Simulation summary

LuGaAl2O6 in R3
functional: revPBE+D3(BJ)
calculated band gap: 3.92 eV

LiBeAs in P4/nmm, -2% uniaxial strain along [100]
functional: GW (G0W0 from PBE)
calculated band gap: 1.51 eV

SrBiO₂I in Cmcm
functional: hybrid DFT (HSE06)
calculated band gap: 3.82 eV

Sr2TiSnO6 in Fm-3m, on the lattice of Sr2ZrSnO6
functional: DFT-PBE
calculated band gap: 2.31 eV

zinc silicon nitride in P3m1, +1% uniaxial strain along [0001]
functional: GW (G0W0 from LDA)
calculated band gap: 1.98 eV

diphosphorus triselenide, 2D sheet, +1% uniaxial strain in its plane, at right angles to a shortest lattice vector
functional: HSEsol
remark: doubtful: the k-points may have missed a band edge, or a crossing of bands
calculated band gap: 2.60 eV

NaMn₂InTe₄ in I4̄2m
functional: hybrid DFT (HSE06)
calculated band gap: 2.42 eV

Na2BiSbO6 in R3
functional: PBE0@PBE
calculated band gap: 3.91 eV

Ni2CuSn in P-6m2
functional: DFT (r2SCAN)
calculated band gap: 0.00 eV

SnGeSe₂ in Pmn2₁, -0.75% biaxial strain in the (010) plane
functional: rev-vdW-DF2
calculated band gap: 0.30 eV

Ga₄S₃Te₃ in Cm
functional: PBE+D3(BJ)
calculated band gap: 0.00 eV

NdRh2As2 in P4/nmm
functional: DFT-PBE
calculated band gap: 0.00 eV

NaFeSn in P6₃/mmc
functional: DFT-PBE
remark: not the ground state
calculated band gap: 0.00 eV

Ga₄PAs₃ in Amm2, +3.6% uniaxial strain along [100]
functional: GLLB-SC
calculated band gap: 0.69 eV
expt.: Ga4PAs3 (alloy, F-43m): band gap = 1.72 eV (film, photoluminescence)

Ag3LiS2 in Ibam
functional: PBE0@PBE
calculated band gap: 3.08 eV

GeSi5N8 in Pm, -1.5% biaxial strain in the (001) plane
functional: DFT (LDA)
calculated band gap: 3.83 eV

SnGe2SeTe2 in P-3m1
functional: DFT-PBEsol
calculated band gap: 0.00 eV

Li4TiCO6 in C2, -3% biaxial strain in the (001) plane, other dimensions held
functional: hybrid DFT (HSE06)
calculated band gap: 6.21 eV

rocksalt lithium chloride
functional: hybrid DFT (HSE06)
calculated band gap: 7.87 eV
expt.: band gap = 9.5 eV (rock-salt, approximate)

NaAgClBr in R3m
functional: HSE06@PBE
calculated band gap: 3.55 eV

Sc₇AlN₈ in Cmmm
functional: DFT (LDA)
calculated band gap: 0.00 eV

KRu2S6 in Fd-3m, at 8 GPa
functional: DFT-PBE
calculated band gap: 0.00 eV

Cu₄As₂Se in P6̄m2
functional: revTPSS
calculated band gap: 0.00 eV

Cs₂PdI₂F₄ in C2/m
functional: HSE06@PBE
remark: doubtful: the cell may not be fully relaxed
calculated band gap: 1.30 eV